Task: estimate the sX-LDA result for a 2D slab of monoclinic S₄ScTa in #10 (3 layers thick).
Answer: theoretical bandgap 0.33 eV

Q: What does evGW@r2SCAN give for monoclinic O₈ScTa₂Y in #3?
A: The theoretical bandgap is 6.89 eV.

Q: What does vdW-DF2 give for TiCuSb in I4/mmm?
A: The theoretical bandgap is 0.00 eV.

Q: What does r2SCAN meta-GGA give for a (100)-oriented tetragonal PtRuTa₂ surface in #139 (slab thickness = 8.1 Å)?
A: The theoretical bandgap is 0.00 eV.

Q: What does DFT-LDA give for a (101̄0)-oriented trigonal GeNi₂Zn₂ surface in #164 (slab thickness = 13.6 Å)?
A: The theoretical bandgap is 0.00 eV.

Q: What does TASK give for a (001)-oriented monoclinic AgPt₄ surface in #12 (slab thickness = 6.0 Å)?
A: The theoretical bandgap is 0.00 eV.

Q: What does N12 give for a (100)-oriented tetragonal AgFPoRa surface in #129 (slab thickness = 9.4 Å)?
A: The theoretical bandgap is 0.62 eV.

Task: estimate the DFT (PBEsol) result for a (110)-oriented orthorhombic CaCuO₂ surface in #65 (slab thickness = 8.1 Å).
Answer: theoretical bandgap 0.00 eV
Experimentally, bulk CaCuO2 (P4/mmm) has a band gap of 1.5 eV.

Q: What does AM05 give for a (001)-oriented tetragonal Ag₄Cu surface in #129 (slab thickness = 19.1 Å)?
A: The theoretical bandgap is 0.00 eV.

Task: estimate the rVV10 result for triclinic Hg₂S₃Zn in #1.
Answer: theoretical bandgap 0.95 eV

Task: estimate the HSE06 hybrid DFT result for monoclinic S₄ScTl₅ in #12.
Answer: theoretical bandgap 0.78 eV

Task: estimate the r2SCAN+rVV10 result for a (112̄0)-oriented rhombohedral AuFePt₂ surface in #166 (slab thickness = 5.5 Å).
Answer: theoretical bandgap 0.00 eV

Task: estimate the HSE06 hybrid DFT result for a (001)-cut slab of Al₈Ir₂Rh (thickness ≈ 11 Å, indices referred to the ordered cell, Ti substituted for the outermost Al).
Answer: theoretical bandgap 0.00 eV

Task: estimate the evGW0@r2SCAN result for monoclinic AlInS₂Te in #8.
Answer: theoretical bandgap 1.73 eV

Q: What does HSEsol give for a (0001)-oriented hexagonal NbRu₃ surface in #194 (slab thickness = 4.3 Å)?
A: The theoretical bandgap is 0.00 eV.
Measurements on bulk NbRu3 (phase not stated) find a band gap of 0 eV (a metal, no gap).

Q: What does HSE06 hybrid DFT give for a (10-11) film of SiO2 (about 14 Å thick, with Se for the outermost O)?
A: The theoretical bandgap is 2.51 eV.

Task: estimate the HSE06 hybrid DFT result for Sr2AsCl in R-3m.
Answer: theoretical bandgap 2.05 eV

Q: What does HISS give for a (112̄0)-oriented trigonal MgN₂Zn₂ surface in #164 (slab thickness = 8.3 Å)?
A: The theoretical bandgap is 1.69 eV.

Task: estimate the WC result for NbTa6W2 in Immm.
Answer: theoretical bandgap 0.00 eV

Q: What does HISS give for tetragonal BaCa in #129?
A: The theoretical bandgap is 0.00 eV.

Task: estimate the HSE06 hybrid DFT result for a (010)-oriented monoclinic CdHgMg₂Se₄ surface in #8 (slab thickness = 8.6 Å).
Answer: theoretical bandgap 2.57 eV

Task: estimate the rev-vdW-DF2 result for the (010) surface of NbPtGe in Pnma (9.8 Å film).
Answer: theoretical bandgap 0.00 eV
In the lab, bulk NbPtGe (Pnma) shows a band gap of 0 eV (metallic, no gap).

Task: estimate the HSE06 hybrid DFT result for a (101̄0)-oriented hexagonal CoTa surface in #194 (slab thickness = 4.3 Å).
Answer: theoretical bandgap 0.00 eV

Q: What does BEEF-vdW give for a 2D slab of monoclinic Pt₂Se₃Te in #10 (2 layers thick)?
A: The theoretical bandgap is 0.00 eV.